Formula	Space group	Case	Method	Result	measured
KLiTe	P4/nmm	-	DFT (r2SCAN)	lattice constant a 4.837 Å; lattice constant c 7.700 Å; density 3.201 g/cm³; mean distance to the nearest neighbour 3.087 Å	a = 4.839, c = 7.717 Å (diffraction)
AlAsIn3P3	Amm2	biaxially strained by +2.4% in the (010) plane	DFT (r2SCAN)	lattice constant a 4.239 Å; lattice constant b 8.137 Å; lattice constant c 11.97 Å; density 4.337 g/cm³; mean distance to the nearest neighbour 2.493 Å; shortest distance from Al to its first shell of neighbours 2.402 Å	-
RhSn2	Fm-3m	-	DFT (r2SCAN)	lattice constant a 6.346 Å; density 8.844 g/cm³; mean distance to the nearest neighbour 2.748 Å; shortest distance from Sn to its first shell of neighbours 2.748 Å; longest distance from Sn to its first shell of neighbours 2.748 Å	RhSn2 (CoGe2 type): density 9.39 g/cm³ (low-temperature form)
Ge2TiW	P-6m2	-	DFT (r2SCAN)	lattice constant a 3.029 Å; lattice constant c 7.970 Å; density 9.882 g/cm³; mean distance to the nearest neighbour 2.637 Å	-
Hf2O8SiTi	I-4m2	pressure: 6 GPa	DFT (r2SCAN)	lattice constant a 6.611 Å; lattice constant c 6.135 Å; density 6.947 g/cm³; mean distance to the nearest neighbour 1.766 Å; shortest distance from Ti to its first shell of neighbours 1.776 Å; longest distance from Ti to its first shell of neighbours 1.776 Å	-
MgLa3Y2	P4/mmm	-	DFT-PBEsol	lattice constant a 3.648 Å; lattice constant c 14.39 Å; density 5.367 g/cm³; mean distance to the nearest neighbour 3.484 Å	-
calcite BLuO3	-	-	DFT (r2SCAN)	lattice constant a 4.928 Å; lattice constant c 16.17 Å; density 6.846 g/cm³; mean distance to the nearest neighbour 1.552 Å; mean distance from Lu to its 6 nearest neighbours 2.239 Å	a = 4.913, c = 16.214 Å (calcite type); BLuO3 (phase not stated): density 6.9 g/cm³
BGa3N3P	P3m1	-	DFT (r2SCAN)	lattice constant a 3.188 Å; lattice constant c 10.57 Å; density 5.232 g/cm³; mean distance to the nearest neighbour 1.863 Å	-